Calculated properties

Formula & Symmetry & System & lab value & Theory & Volume [Å³/atom] \\
\hline
NbLi$_5$O$_5$ & C2/m & - & - & DFT-PBEsol & 9.6 \\
YC$_6$ & Pm-3m & - & - & WC & 9.0 \\
TiVO4 & Pc & +1% uniaxial strain along [001] & - & DFT-PBE & 10.5 \\
Sn3Si & P3m1 & - & - & DFT (r2SCAN) & 31.2 \\
CoCrBe$_2$ & Fm-3m & - & - & MACE-MPA-0 (machine-learned potential) & 9.5 \\
In$_3$PAs$_2$ & P3m1 & P3m1-ordered, unlike-pair fraction 33% & - & PET-OMat-S (machine-learned potential) & 28.6 \\
In3P2As & Pmm2 & +2% biaxial strain in the (001) plane & - & DFT-PBEsol & 26.7 \\
ordered WSe$_{1.75}$Te$_{0.25}$ & P3m1 & - & - & PET-MAD-S 1.6+D3(BJ) (machine-learned potential) & 21.3 \\
beta-cobalt aluminide & - & - & - & DFT-PBE & 11.7 \\
SnBe$_2$SiN$_4$ & Ama2 & - & - & SevenNet-0+D3(BJ) (machine-learned potential) & 9.6 \\
NaNbO$_3$ (sodium niobate) & Amm2 & [010] axis strained uniaxially by -2% & unstrained NaNbO3 (Pbcm): volume 11.89 Å³/atom (diffraction) & DFT-PBEsol & 12.3 \\
Zn$_2$C & Fm-3m & - & - & DFT (LDA) & 10.9 \\
Ni$_9$Pt$_2$Fe & P4/mmm & - & - & DFT-PBEsol & 11.3 \\
chalcopyrite zinc silicon arsenide & - & -2% (100) biaxial strain & - & PBEsol+U & 20.7 \\
Mg2ZnO3 & P-3m1 & +0.8% uniaxial strain along [1-100] & - & DFT (r2SCAN) & 9.5 \\
ordered Sn$_{1.5}$Ge$_{0.5}$C & I-4m2 & - & - & DFT-PBE & 20.9 \\
cooperite (platinum(II) sulfide) & - & - & volume 18.36 Å³/atom (diffraction) & optB88-vdW & 19.2 \\
ZnTe (zinc telluride) & P6$_3$mc & - & ZnTe (F-43m): volume 28.08 Å³/atom (diffraction) & DFT-PBEsol & 27.8 \\
Ti$_3$WSi$_4$ & Pmm2 & +1% (001) biaxial strain & - & DFT-PBE & 15.1 \\
VHfN$_2$ & P-6m2 & - & - & DFT-PBE & 10.2 \\
Ta$_2$Se$_3$ & P2$_1$/m & - & - & DFT-PBE & 20.4 \\
Hf3TiSe8 & Pmm2 & - & - & DFT-PBE & 29.9 \\
TaSiCSn & Pmm2 & at 10 GPa & - & DFT-PBEsol & 15.5 \\
tetragonal LaOBiS$_2$ & - & - & - & r2SCAN+D3(BJ) & 22.7 \\